Calculated properties

We ran r2SCAN meta-GGA on rhombohedral LiH₃N₃C₃O₃Cl (space group R3m, no. 160) and found that its lattice constant a is 7.725 Å, its density is 1.744 g/cm³ and its mean distance to the nearest neighbour is 1.253 Å. Experimentally, it has a = 7.708, c = 9.448 Å (298 K, diffraction).

When tetragonal MoAs (molybdenum monoarsenide) (space group P4/nmm, no. 129) is calculated with PET-OMAD-S (machine-learned potential) (remark: without LO-TO splitting), the highest zone-center phonon frequency is 251 cm-1.

We ran OFR2 on L21 MnCo₂Sn (+3% strain applied along the [110] axis) and found that its net magnetic moment is 1.26 μB/atom. Measurements on MnCo2Sn (Fm-3m) find a net moment of 1.26 μB/atom (at 5 K, by SQUID magnetometry, on a polycrystal).

We ran r2SCAN meta-GGA on monoclinic ordered BiTa₀.₅Nb₀.₅O₄ (space group P2, no. 3) and found that its lattice constant a is 5.269 Å, its lattice constant b is 5.650 Å, its lattice constant c is 5.385 Å, its density is 8.546 g/cm³, its mean distance to the nearest neighbour is 2.002 Å and its β of the conventional cell is 96.39 °.

We ran N12 on KNa4CuO2Se (space group P4/mmm) (-3% uniaxial strain along [001]) and found that its lowest optical phonon at the zone centre (negative if imaginary) is -126.6 cm⁻¹, its mean electronic relative permittivity is 3.489, its long-wavelength refractive index (mean over directions) is 1.868 and its birefringence (extraordinary less ordinary index) is 0.031.

We ran DFT-LDA on trigonal Ga₂Al₂N₃P (space group P3m1, no. 156) and found that its density of states within about 0.2 eV of the Fermi level is 0.060 states/eV per atom.

When trigonal BeTe (beryllium telluride) (space group P3̄m1, no. 164) is calculated with GFN1-xTB (tight binding) (remark: doubtful: it relaxed to a cell whose proportions differ from the given one's by over 8%), the volume is 23.8 Å³/atom.

When tetragonal Mo₂IrRh (space group P4/mmm, no. 123) (ε_biax = +0.8% in the (001) plane) is calculated with DFT (PBEsol), the volume is 14.5 Å³/atom.

We ran LDA (VWN) on TaIr2Ni (space group P4/mmm) and found that its density of states within about 0.2 eV of the Fermi level is 0.787 states/eV per atom and its mean Fermi velocity is 2.975 10⁵ m/s.

We ran DFT (PBEsol) on orthorhombic Ti₄N₃ (space group Cmmm, no. 65) (-0.75% strain applied along the [010] axis) and found that its volume is 10.5 Å³/atom.

We ran r2SCAN meta-GGA on orthorhombic CuInSn (space group Ima2, no. 46) and found that its lowest optical phonon at the zone centre (negative if imaginary) is 70.50 cm⁻¹.

When trigonal GeSi₅C₅Sn (space group P3m1, no. 156) (ε_biax = +0.8% in the (0001) plane) is calculated with r2SCAN meta-GGA (remark: without LO-TO splitting), the highest zone-center phonon frequency is 874 cm-1.

When GaAs (space group P42/mnm) (+1.2% biaxial strain in the (001) plane) is calculated with GFN1-xTB (tight binding), the lowest optical phonon at the zone centre (negative if imaginary) is 22.95 cm⁻¹.

When trigonal HfN₂O₆F₂ (space group P3̄m1, no. 164) is calculated with DFT (PBEsol), the mean electron effective mass is 0.81 m_e.

When monoclinic Cd₆Se₄TeS (space group Cm, no. 8) is calculated with r2SCAN meta-GGA, the density is 5.446 g/cm³, the mean distance to the nearest neighbour is 2.631 Å, the lattice constant a is 22.61 Å, the lattice constant b is 4.359 Å, the lattice constant c is 7.544 Å and the β of the conventional cell is 109.4 °.

When In3Al2SbAs4 (space group R3m) is calculated with PET-MAD-S 1.6 (machine-learned potential) (remark: without LO-TO splitting), the highest zone-center phonon frequency is 366 cm-1.